Calculated properties

At the RPBE level, the (111) PtGaSn surface [F-43m, cubic] shows an adsorption energy of O by RPBE of 1.23 eV. At the r2SCAN level, the (0001) Ba$_{3}$FeTa$_{2}$O$_{9}$ surface [P-3m1, trigonal] shows an ionization potential of 2.17 eV. According to r²SCAN+rVV10, ScZr [P-6m2, hexagonal] has a shear modulus of 41 GPa and a Young's modulus of 105 GPa. At the r2SCAN level, the (102) ThMn$_{2}$Si$_{2}$ surface [I4/mmm, tetragonal] shows a surface energy of 1.68 J/m2. According to r²SCAN+rVV10, Ba4TiAs4 [P-43n] has a magnetic moment of 0.00 μB/atom. At the rev-vdW-DF2 level, ordered Sn$_{0.9375}$Si$_{0.0625}$H$_{4}$ [P1, triclinic] shows a density of 2.42 g/cm³ and an energy above competing phases of 261 meV/atom. According to r2SCAN, ordered Ga$_{0.25}$Al$_{0.75}$ [Pm-3m, cubic] has a shear modulus of 21 GPa and a Young's modulus of 59 GPa. According to r2SCAN, L12 NbRu$_{3}$ has a bulk modulus of 288 GPa. According to r²SCAN+rVV10, CaGa$_{4}$O$_{7}$ [C2/c, monoclinic] has a density of 4.45 g/cm³, an energy above competing phases of 27 meV/atom and a cohesive energy of 5.20 eV/atom. At the r2SCAN level, the (100) FeSi-type PdGa surface shows an adsorption energy of whole H2S in r2SCAN of -0.52 eV. At the a Pourbaix diagram (r²SCAN, with tabulated energies of ions and oxides) level, ordered Ba$_{0.5}$Sr$_{0.5}$O [R-3m, rhombohedral] (pH: 7) shows a driving force to decompose in water at pH 7 and 1.23 V of 1.12 eV per atom, a share of its atoms other than O and H that dissolve or leave as gas at pH 7 and 1.23 V of 100 % and a volume of the solids with oxygen that it turns into at pH 7 and 1.23 V, over its own of 0.0. At the r²SCAN+U level, NdCoB5O10 [P21/c] shows a bulk modulus of 164 GPa. According to r2SCAN, a neutral lanthanum vacancy (VLa) in La$_{3}$IrCu$_{5}$ [P-6m2, hexagonal] (in the lanthanum-rich limit) has a formation energy of 3.32 eV. According to a hydrogen-like model (on r²SCAN's band mass), the silicon interstitial ($\mathrm{Si_{i}}$) in Cd$_{5}$ZnO$_{6}$ [C2/m, monoclinic] (remark: a hydrogen-like estimate) has a defect's donor level, below the conduction-band bottom of 0.00 eV and a defect's deepest level, from the nearer band edge of 0.06 eV. According to PBEsol, KCu$_{4}$Sb$_{2}$ [R-3m, rhombohedral] has a density of 6.31 g/cm³, an energy above competing phases of 5 meV/atom and a states at Fermi level of 0.26 per eV per atom. According to the study of a defect (r²SCAN, against HSE06's band edges, with one trapped carrier's self-interaction removed), interstitial S in In6MoO12 [R-3] has a defect's formation energy in mid-gap, under the growth that favours it of 0.29 eV and an interstitial's formation energy in mid-gap, from its element of 0.15 eV.